Simulation summary

DFT (r2SCAN) run on orthorhombic OsMo2 [Cmcm] finished: volume = 15.3 Å³ per atom
r²SCAN+rVV10 run on orthorhombic ZnPdLu [Pnma] finished: volume = 18.2 Å³ per atom
DFT (r2SCAN) run on OsAsP [Pmn21] finished: volume = 15.9 Å³ per atom
DFT (r2SCAN) run on hexagonal WDyN2 [P6_3/mmc] finished: volume = 11.6 Å³ per atom
r²SCAN+rVV10 run on LiHS [Ama2] finished: volume = 15.4 Å³ per atom; vs experiment: volume = 15.90 Å³/atom (diffraction)
DFT (r2SCAN) run on hexagonal SnAlIrSc6 [P-6] finished: volume = 22.0 Å³ per atom
r²SCAN+rVV10 run on rhombohedral K7Li6Be6PF30 [R3] finished: volume = 16.3 Å³ per atom
DFT (r2SCAN) run on tetragonal Cd2Mg4Y2Te [I4/mmm] finished: volume = 24.2 Å³ per atom
r²SCAN+rVV10 run on ZrBr4 [I4/mmm] finished: volume = 31.2 Å³ per atom
r²SCAN+rVV10 run on orthorhombic SnSrNa2S4 [Fmm2] finished: volume = 23.3 Å³ per atom; vs experiment: SnSrNa2S4 (R3c): volume = 24.32 Å³/atom (296 K, diffraction)
r²SCAN+rVV10 run on orthorhombic SrCsPSeS3 [Pnma] finished: volume = 29.0 Å³ per atom
DFT (r2SCAN) run on tetragonal CoLuC [P4_2/mmc] finished: volume = 14.3 Å³ per atom
DFT (r2SCAN) run on rhombohedral V2Ta2PbO11 [R-3m] finished: volume = 15.1 Å³ per atom
DFT-PBEsol run on CaCuSb2 [P4/nmm] finished: volume = 22.9 Å³ per atom
hybrid DFT (HSE06) run on CuZn2GaTe4 [I-4] finished: volume = 28.3 Å³ per atom
DFT (r2SCAN) run on HfHg [P4/mmm] finished: volume = 20.6 Å³ per atom